DFT results

At the HSE06 level, pyrite-type GeN2 shows a calculated direct band gap of 4.506 eV. At the HSE12s level, Hg1 Mn3 Te4 (No. 1) (uniaxial strain ∥ [010]: +3%) shows a largest local magnetic moment (spin contribution) of 4.727 μ_B, an E_strain of 4.643 meV atom⁻¹ and a tension-positive uniaxial stress of 1.498 GPa. According to r2SCAN, Hf1 Se2 (No. 14) has an average distance from Hf to its 7 nearest neighbors of 2.735 Å. At the r2SCAN level, Zr3Co (Cmcm) (+2.25% shear strain between [010] and [001]) (remark: without LO-TO splitting) shows a highest optical phonon frequency at Γ of 217 cm-1. At the TM level, Ga1 Ge2 In2 S6 Sc1 (No. 5) shows an electron effective mass m* of 0.59 m_0. At the r2SCAN level, LaTaSi3 (P63/mmc) shows a ρ(300 K) of 48.5 μΩ-cm. According to PBEsol, Cu1 Na1 S1 (No. 194) has an average volume per atom of 17.6 Å3/atom. At the TM level, Cs1 In1 O2 (No. 160) shows a formation energy per atom of -1.58 eV atom⁻¹. According to PBEsol, Pb3 S4 Sn1 (No. 166) (+2.4% equibiaxial strain in (0001), other strain components zero) has a calculated electronic band gap of 0.00 eV. According to PET-OMat-S (machine-learned potential), Rh4 W1 (No. 87) has a Hill-averaged shear modulus GH of 132.3 GPa, a polycrystalline Young's modulus (Hill) of 338.2 GPa, an elastic tensor component C11 of 414.7 GPa, an elastic tensor component C12 of 152.1 GPa, an elastic tensor component C13 of 195.1 GPa and an elastic tensor component C33 of 367.8 GPa. According to PET-MAD-S 1.6 (machine-learned potential), YGeS (P4/nmm) has an average volume per atom of 20.9 Å3/atom. At the HSE06 level, C (Fd-3m) (-1.2% biaxial strain in the (110) plane) shows a calculated direct band gap of 6.821 eV. Experiment gives unstrained C (diamond, Fd-3m) a smallest direct gap of 7.3 eV. At the SCAN level, Mg2ZnCdTe4 (Pm) (-1.2% biaxial strain in the (001) plane) shows a calculated direct band gap of 1.884 eV. At the PBEsol level, Ir1 O2 Pd1 (No. 166) shows a N(E) within ~0.2 eV of EF of 0.286 states/eV per atom, an average electron speed at the Fermi level of 3.238 10⁵ m/s, a Hill-averaged shear modulus GH of 50.00 GPa, a polycrystalline Young's modulus (Hill) of 139.0 GPa, an elastic tensor component C11 of 262.6 GPa and an elastic tensor component C12 of 145.8 GPa. At the mBEEF level, Br3 Cl2 Nb1 Rb2 Se1 (No. 42) shows a formation energy per atom of -1.59 eV atom⁻¹. According to HSE06, LiCaBN2 (I-4m2) has a formation energy per atom of -1.03 eV atom⁻¹. According to LDA, C1 Si1 (No. 156) (remark: without LO-TO splitting) has a highest optical phonon frequency at Γ of 932 cm-1. In the lab, C1 Si1 (3-layer polytype, F-43m) shows a highest zone-centre phonon of 795 cm⁻¹ (Raman). According to mBJ, Hf1 O4 Pb1 (No. 47) (in the unit cell of HfSnO4) has a calculated direct band gap of 2.367 eV. At the PBEsol level, Hg2 S5 Zn3 (No. 160) (uniaxial strain ∥ [11-20]: +1%) (remark: without LO-TO splitting) shows a highest optical phonon frequency at Γ of 333 cm-1. According to PBEsol, Cu1 Mg1 Pd2 (No. 123) has a min. optical phonon freq. at Γ (imag. as negative) of 99.16 cm-1. At the MACE-MPA-0 (machine-learned potential) level, Ru1 Si1 Y2 (No. 38) shows an average volume per atom of 22.0 Å3/atom. According to r2SCAN, LaScGa2 (Cmmm) has a N(E) within ~0.4 eV of EF of 0.581 states/eV per atom. According to PBEsol, Cu1 Ga1 Hg2 Se4 (No. 82) has a bulk elastic modulus of 60 GPa. According to PBEsol, CaAg3Ga2 (Cmmm) has a min. optical phonon freq. at Γ (imag. as negative) of 48.08 cm-1.